DFT results

Q: What does r²SCAN+rVV10 give for InSnBr3 [R3c] (remark: with spin-orbit coupling)?
A: The E_compound − E_competing phases is 57 meV atom⁻¹.

Q: What does r²SCAN+rVV10 give for Th4Co3Sb8 [P-4m2]?
A: The bulk modulus B_0 is 94 GPa.

Measurements on Cu2MgSiS4 (phase not stated) find a density of 3.392 g/cm³ (X-ray density, orthorhombic).
Q: What does r²SCAN+rVV10 give for Cu2MgSiS4 [I-42m, tetragonal]?
A: The D_calc is 3.48 g/cc, the E_compound − E_competing phases is 8 meV atom⁻¹ and the cohesive energy is 4.24 eV per atom.

Task: estimate the r²SCAN, quasi-harmonic to first order result for MnPt7 [Fm-3m, cubic].
Answer: mean linear thermal expansion coefficient at 300 K from r2SCAN 9.6 ppm/K, mean α_L (r²SCAN, 300–1000 K) 10.0 ppm/K, thermodynamic Gruneisen parameter γ_th at T = 300 K from the r2SCAN meta-GGA 2.58 and r2SCAN thermal pressure coefficient at 300 K 7.02 MPa/K

Task: estimate the HSE06 hybrid DFT result for Zn3Al24O40 [Cm, monoclinic].
Answer: average volume per atom 9.4 Å³ per atom

Task: estimate the r2SCAN meta-GGA result for Ti2ReB2 [P4/mbm, tetragonal].
Answer: shear modulus 203 GPa and modulus of elasticity 484 GPa

Q: What does r2SCAN meta-GGA give for scheelite-type CaSeO4?
A: The average volume per atom is 12.4 Å³ per atom.

Q: What does r2SCAN meta-GGA give for Ba2In2Se5 [Pbca, orthorhombic]?
A: The D_calc is 5.25 g/cc, the E_compound − E_competing phases is -4 meV atom⁻¹ and the cohesive energy is 3.91 eV per atom.

In experiments on Cu2ZnGeSe4 (I-42m), the volume is 21.73 Å³/atom (diffraction).
Q: What does r2SCAN meta-GGA give for kesterite Cu2ZnGeSe4?
A: The average volume per atom is 21.8 Å³ per atom.

Q: What does Boltzmann equation in r²SCAN give for orthorhombic MgGeN2 [Pna21]?
A: The coherence fraction κ_C/(κ_P + κ_C) at 300 K from r2SCAN BTE calculations is 0.00 %, the max/min LTC anisotropy at 300 K (DFT-r2SCAN + BTE) is 1.08, the r2SCAN phonon thermal conductivity κ_ph in the direction of poorest heat conduction at 300 K is 62.63 W m-1 K-1, the average phonon broadening relative to mode frequency at 300 K from the BTE with the r2SCAN functional is 0.40 % and the average κ_L at 300 K (BTE, r2SCAN) is 65.48 W m-1 K-1.

Q: What does r2SCAN meta-GGA give for La4Se7S [P1]?
A: The lattice thermal conductivity κ_a at 300 K from r2SCAN BTE calculations is 1.94 W m-1 K-1, the κ_lat,b (300 K, BTE, r2SCAN) is 1.71 W m-1 K-1, the lattice thermal conductivity along [001] at 300 K obtained by solving the BTE with r2SCAN force constants is 1.94 W m-1 K-1, the thermal-conductivity-weighted median phonon mean free path at 300 K from r2SCAN BTE calculations is 19.0 nm, the isotropic average of the lattice thermal conductivity tensor at 300 K without isotopic disorder (phonon Boltzmann equation, r2SCAN meta-GGA) is 1.88 W m-1 K-1 and the 4-phonon to total scattering rate ratio for heat-carrying modes (phonon BTE, r2SCAN, 300 K) is 6.1 %.

As measured, Ca2Nb2O7 (P21) has a refractive index of 2.17 (single crystal, greatest principal value).
Q: What does r²SCANh, of the electrons alone, at long wavelengths give for monoclinic Ca2Nb2O7?
A: The optical birefringence is 0.103 and the index of refraction is 2.058.